| Crystal | Space group | Case | Theory | Remark | Result | observed |
|---|---|---|---|---|---|---|
| LiKSSe$_4$ | I$\bar{4}$, No. 82 | - | r²SCAN | - | lowest optical phonon at the zone centre (negative if imaginary) -30.65 cm⁻¹ | - |
| ScLaRu$_2$Sn$_2$ | P4mm, No. 99 | - | MACE-MPA-0 (machine-learned potential) | - | volume 23 Å³ per atom | - |
| PtRh$_2$ | I4/mmm, No. 139 | - | GGA-PBEsol | - | density of states within about 0.2 eV of the Fermi level 1.595 states/eV per atom; mean Fermi velocity 4.231 10⁵ m/s; shear modulus (Hill average) 144.0 GPa; Young's modulus (Hill average) 371.2 GPa; elastic constant C11 502.4 GPa; elastic constant C12 161.0 GPa | - |
| ZrS$_2$ | R$\bar{3}$m, No. 166 | pressure: 0.5 GPa | PET-OMAD-S+D3(BJ) (machine-learned potential) | without LO-TO splitting | highest zone-center phonon frequency 335 cm⁻¹ | ZrS2 (1T trigonal, P-3m1) at ambient pressure: highest zone-centre phonon 334 cm⁻¹ (300 K, micro-Raman spectroscopy) |
| La$_2$ScSn$_2$ | Immm, No. 71 | - | GGA-PBEsol | without LO-TO splitting | highest zone-center phonon frequency 236 cm⁻¹ | - |
| CsNaHgS$_2$ | I$\bar{4}$m2, No. 119 | - | r²SCAN | - | volume 28 Å³ per atom | - |
| Ta$_3$Te | Pm$\bar{3}$n, No. 223 | - | MS-PBEl | - | volume 18 Å³ per atom | - |
| PdGe | P2$_1$3, No. 198 | - | SevenNet-0 (machine-learned potential) | - | volume 16 Å³ per atom | PdGe (Pnma): volume 15.75 Å³/atom (diffraction) |
| GaAlNSb | Pmc21 | - | r²SCAN | - | lowest optical phonon at the zone centre (negative if imaginary) 55.25 cm⁻¹ | - |
| LiMgGaO$_3$ | Imm2, No. 44 | - | GGA-PBEsol | - | shear modulus (Hill average) 105.9 GPa; Young's modulus (Hill average) 256.4 GPa; Poisson's ratio (Hill average) 0.210; longitudinal speed of sound in a polycrystal 7.886 km/s; transverse speed of sound in a polycrystal 4.776 km/s | - |
| Cs2Au2HfSe3S | P1 | - | GGA-PBEsol | doubtful | hole mass (harmonic mean over directions) 0.696 m_e | - |
| AlB$_4$N$_5$ | R3m, No. 160 | biaxially strained by +1% in the (0001) plane | GGA-PBEsol | - | lowest optical phonon at the zone centre (negative if imaginary) 174.6 cm⁻¹; mean lattice thermal conductivity at 300 K 175.0 W/(m K); lattice thermal conductivity across the c axis at 300 K 227.8 W/(m K); mean lattice thermal conductivity at 300 K with a single isotope of each element 209.4 W/(m K) | - |